First-principles data

* ScAsS<sub>3</sub> [Pnma], point defect S<sub>As</sub>, in the growth that favours it most: r²SCAN+rVV10 with HSE06 band edges ΔH<sub>f</sub> (E<sub>F</sub> = E<sub>VBM</sub> + E<sub>g</sub>/2) 1.02 eV
* ZnBe2Te3 [Cc], (010) surface, ending in ZnBeTe over Te, from the bulk band edges: hybrid DFT (HSE06) E<sub>vac</sub> − E<sub>VBM</sub> 5.6 eV
* mullite-type Bi<sub>2</sub>Al<sub>4</sub>O<sub>9</sub>, point defect Sn<sub>Bi</sub>: hybrid DFT (HSE06) trap level E<sub>t</sub> − E<sub>v</sub> (+1/0) 1.47 eV, trap depth E<sub>c</sub> − E<sub>t</sub> (+1/0) 2.63 eV, trap level E<sub>t</sub> − E<sub>v</sub> (0/-1) 2.16 eV, trap depth E<sub>c</sub> − E<sub>t</sub> (0/-1) 1.94 eV
* SnTe<sub>2</sub>Se [Cmcm]: r²SCAN+rVV10 exfoliation energy normalised by in-plane area 22.4 meV Å⁻², energy of exfoliation 49 meV/atom, monolayer density of states at the Fermi level 0.29 per eV per atom, single-layer band overlap 0.58 eV, single-layer work function Φ 5.04 eV
* AgGaGeS4 [I-4], Fe on Ga's site: r²SCAN with HSE06 band edges (remark: further charges may be stable) number of unpaired electrons in the 0 charge state 5, number of unpaired electrons in the -1 charge state 4
* Sr6SnO8 [Fm-3m], N on O's site, site 24e at 0.21 0 0: r²SCAN with HSE06 band edges (remark: further charges may be stable) number of unpaired electrons in the +3 charge state 2, number of unpaired electrons in the +1 charge state 2, number of unpaired electrons in the 0 charge state 1, number of unpaired electrons in the -1 charge state 0.00
* Ca6Sb2AsP [P21/c], C on P's site, in the growth that favours it most: r²SCAN+rVV10 with HSE06 band edges defect formation energy of the +1 charge state for E<sub>F</sub> at the valence band edge 2.44 eV, defect formation energy of the 0 charge state for E<sub>F</sub> at the valence band edge 2.64 eV, defect formation energy of the -1 charge state for E<sub>F</sub> at the valence band edge 3.41 eV
* α-iron(III) fluoride: r²SCAN+U volume 13 Å3/atom; vs experiment: volume = 12.98 Å³/atom (diffraction)
* CaGaO(BO3) [Ccc2], Ga on Ca's site: DD-RSH-CAM trap level E<sub>t</sub> − E<sub>v</sub> (+1/-1) 5.86 eV, trap depth E<sub>c</sub> − E<sub>t</sub> (+1/-1) 2.48 eV
* monoclinic HfO2 [P21/c], S on O's site next to interstitial F: DFT (r2SCAN) (remark: S_O–F_i can rearrange into a lower defect) trap level E<sub>t</sub> − E<sub>v</sub> (+2/+1) 1.06 eV, trap level E<sub>t</sub> − E<sub>v</sub> (+1/-1) 1.95 eV
* TaVO<sub>5</sub> [P2<sub>1</sub>/c], point defect F<sub>O</sub>, site 4e at 0.01 0.52 0.26: hybrid DFT (HSE06) (remark: further charges may be stable) trap level E<sub>t</sub> − E<sub>v</sub> (+1/0) 3.09 eV, trap depth E<sub>c</sub> − E<sub>t</sub> (+1/0) 0.52 eV
* CuCdGaS<sub>3</sub> [Cm], point defect V<sub>S</sub>, site 2a at 0.51 0 0.23: r²SCAN with HSE06 band edges trap level E<sub>t</sub> − E<sub>v</sub> (+2/0) 0.15 eV, trap depth E<sub>c</sub> − E<sub>t</sub> (+2/0) 1.27 eV
* AlB2-type VB2 [P6/mmm], B migration by the vacancy mechanism, path: the easiest: r²SCAN on a learned potential's paths migration energy barrier 1.09 eV
* ordered AlSb<sub>0.5</sub>As<sub>0.5</sub> [I-42d], point defect Sb<sub>Al</sub>, in the growth that favours it most: r²SCAN+rVV10 with HSE06 band edges defect formation energy of the +2 charge state for E<sub>F</sub> at the valence band edge 0.36 eV, defect formation energy of the +1 charge state for E<sub>F</sub> at the valence band edge 0.91 eV, defect formation energy of the 0 charge state for E<sub>F</sub> at the valence band edge 1.88 eV, defect formation energy of the -1 charge state for E<sub>F</sub> at the valence band edge 3.68 eV, defect formation energy of the -2 charge state for E<sub>F</sub> at the valence band edge 5.64 eV
* CaF2 [Fm-3m], Y on Ca's site next to interstitial F: PBE0 complex binding energy for Y<sub>Ca</sub><sup>•</sup> + F<sub>i</sub><sup>×</sup> -> (Y<sub>Ca</sub>–F<sub>i</sub>)<sup>•</sup> (> 0 is attractive) 0.02 eV, complex binding energy for Y<sub>Ca</sub><sup>•</sup> + F<sub>i</sub>′ -> (Y<sub>Ca</sub>–F<sub>i</sub>)<sup>×</sup> (> 0 is attractive) 0.61 eV
* Sr2Cu(BO3)2 [P21/c], (21-1) surface, ending in O (out of BO2) over O (out of BO), B (out of BO), BO (out of BO2) and Sr2O2, from the bulk band edges: hybrid DFT (HSE06) CBM depth below vacuum 1.9 eV
* Sr<sub>1.125</sub>Ca<sub>1.875</sub>SiO [Pnma], disordered solid solution: r²SCAN+rVV10 (remark: The cell didn't keep the structure that is given, since the atoms of one kind of site moved 0.30 Å together, so its values are those of a distorted form) mixing energy per atom (ΔE<sub>mix</sub>) 20.9 meV/atom, solid-solution interaction parameter W 0.149 eV per shared site, volumetric mass density 3.24 g/cc, relative volume deviation from Vegard's law 0.3 %
* α-tin selenide [Pnma], point defect Sn<sub>i</sub>: r²SCAN+rVV10 with HSE06 band edges trap level E<sub>t</sub> − E<sub>v</sub> (+1/0) 0.90 eV, trap depth E<sub>c</sub> − E<sub>t</sub> (+1/0) 0.14 eV
* SrCaCuSi3 [Fmmm], (001) surface, ending in 2 Ca over CuSi and, on the other side, ending in CuSi over 2 Si: DFT (r2SCAN) average surface energy of the two slab faces 1.43 J m-2, azimuthally averaged mean surface stress (tensile > 0) 0.2 N/m
* La<sub>3</sub>SnO<sub>2</sub>(001) [I4/mmm], terminated by a half-occupied layer of La, with O beneath: DFT (r2SCAN) azimuthally averaged tensile surface stress 1.2 N/m
* VW2Al [Ama2], (100) surface, ending in half a plane of W over VWAl: DFT (r2SCAN) work function φ 4.1 eV
* C<sub>9</sub>H<sub>10</sub>AgNO<sub>3</sub>(001) [P2<sub>1</sub>], H-terminated, with H and C beneath, from the bulk band edges: r²SCAN+rVV10 CBM depth below vacuum 1.9 eV
* wurtzite cadmium selenide, point defect Ni<sub>Cd</sub>, in the growth that favours it most: r²SCAN+rVV10 with HSE06 band edges defect formation energy of the +2 charge state for E<sub>F</sub> at the valence band edge 1.21 eV, defect formation energy of the +1 charge state for E<sub>F</sub> at the valence band edge 0.44 eV, defect formation energy of the 0 charge state for E<sub>F</sub> at the valence band edge 0.69 eV, defect formation energy of the -1 charge state for E<sub>F</sub> at the valence band edge 2.36 eV
* Ca2ZnAsN [P21/m], (100) surface, ending in CaN over Ca: DFT (r2SCAN) azimuthally averaged tensile surface stress 1.4 N/m